Computed values

When TiTaAl4 (Amm2) is calculated with GGA-PBEsol, the volume is 15.7 Å³/atom. We ran PBE+D3(BJ) on Al2SeS (P63mc) and found that its volume is 22.9 Å³/atom. We ran PBEsol+D3 on Cd$_{3}$ZnSe$_{4}$ (P$\bar{4}$3m) and found that its volume is 25.7 Å³/atom. When PbCrO$_{4}$ (Cmmm) is calculated with MACE-MPA-0 (machine-learned potential), the volume is 12.2 Å³/atom. Experimentally, PbCrO4 (P21/c) has a volume of 14.62 Å³/atom (diffraction). When Mg3P2 (P-3m1) is calculated with GGA-PBEsol, the volume is 19.2 Å³/atom. In the lab, Mg3P2 (Pn-3m) shows a volume of 20.75 Å³/atom (diffraction). When In$_{3}$GaP$_{2}$Sb$_{2}$ (Fmm2) is calculated with PBE+D3(BJ), the volume is 28.8 Å³/atom. We ran GGA-PBE on YHfZrTi (Cm) and found that its volume is 23.6 Å³/atom. We ran PET-OMat-S (machine-learned potential) on KSb (P2$_{1}$/c) and found that its volume is 40.0 Å³/atom. Measurements on it find a volume of 37.39 Å³/atom (diffraction). We ran PET-OMat-S (machine-learned potential) on Zn$_{2}$CoGaN (P4/mmm) and found that its volume is 13.5 Å³/atom. We ran PET-MAD-S 1.6 (machine-learned potential) on WTiO4 (Cm) and found that its volume is 12.4 Å³/atom. When Ga$_{2}$PAs (P3m1) is calculated with PBE+D3, the volume is 22.0 Å³/atom. We ran PET-OMAD-S (machine-learned potential) on ZnCd$_{3}$Te$_{4}$ (Pm$\bar{3}$m) and found that its volume is 26.0 Å³/atom. We ran rigid-ion Morse (force field) on normal spinel Mg$_{2}$SnO$_{4}$ (Fd$\bar{3}$m) and found that its volume is 11.6 Å³/atom. We ran PET-OMAD-S (machine-learned potential) on Ti$_{2}$WNbSi$_{4}$ (Pmm2) and found that its volume is 14.8 Å³/atom. We ran r²SCAN+D4 on Sb$_{4}$Se$_{3}$STe$_{2}$ (Pm) and found that its volume is 28.6 Å³/atom. We ran SevenNet-0 (machine-learned potential) on ZrO$_{2}$ (P4$_{2}$/nmc) and found that its volume is 11.8 Å³/atom. Experimentally, ZrO2 (P42/nmc) has a volume of 11.16 Å³/atom (diffraction). When SnBiSbTe4 (P2) is calculated with GGA-PBE, the volume is 35.9 Å³/atom. We ran EAM (force field) on CoCu$_{2}$ (C2/m) and found that its volume is 11.6 Å³/atom. When rock-salt SrTe (Fm-3m) is calculated with MACE-MPA-0 (machine-learned potential), the volume is 37.9 Å³/atom. We ran GFN1-xTB (tight binding) on Ga₄AlInAs₆ (P3m1, no. 156) and found that its volume is 23.7 Å³/atom. When orthorhombic tridymite (SiO$_{2}$) (C222$_{1}$) is calculated with BKS (force field), the volume is 14.8 Å³/atom. As measured, it has a volume of 15.08 Å³/atom (diffraction). We ran GGA-PBE on Li2PtH4 (I4/mmm) and found that its volume is 9.5 Å³/atom. We ran PET-OMat-S (machine-learned potential) on AlInN$_{2}$ (P$\bar{4}$m2) and found that its volume is 13.1 Å³/atom. We ran PET-OMAD-S (machine-learned potential) on B12P6As3Bi2Sb (Pm) and found that its volume is 13.7 Å³/atom. When RuTeSe (P2$_{1}$3) is calculated with GGA-PBEsol, the volume is 19.4 Å³/atom. We ran PET-OMat-S (machine-learned potential) on diamond-cubic Ge (Fd-3m) and found that its volume is 24.0 Å³/atom. In the lab, it shows a volume of 22.64 Å³/atom (298 K, diffraction). When zincblende SiGe (F$\bar{4}$3m) is calculated with r²SCAN, the volume is 21.5 Å³/atom. When Si$_{5}$C$_{2}$Ge$_{3}$ (I$\bar{4}$m2) is calculated with PET-OMAD-S (machine-learned potential), the volume is 16.1 Å³/atom. We ran MACE-MPA-0 (machine-learned potential) on Zr$_{3}$ScN$_{4}$ (Pm$\bar{3}$m) and found that its volume is 12.0 Å³/atom. When Bi4Te3Se3 (R-3m) is calculated with GFN1-xTB (tight binding), the volume is 28.2 Å³/atom. We ran SevenNet-l3i5 (machine-learned potential) on chalcopyrite CdGeP2 (I-42d) and found that its volume is 23.2 Å³/atom. When it is measured, the volume is 22.15 Å³/atom (diffraction). When Ge3N4 (I-43d) is calculated with PET-OMat-S+D3(BJ) (machine-learned potential), the volume is 11.4 Å³/atom.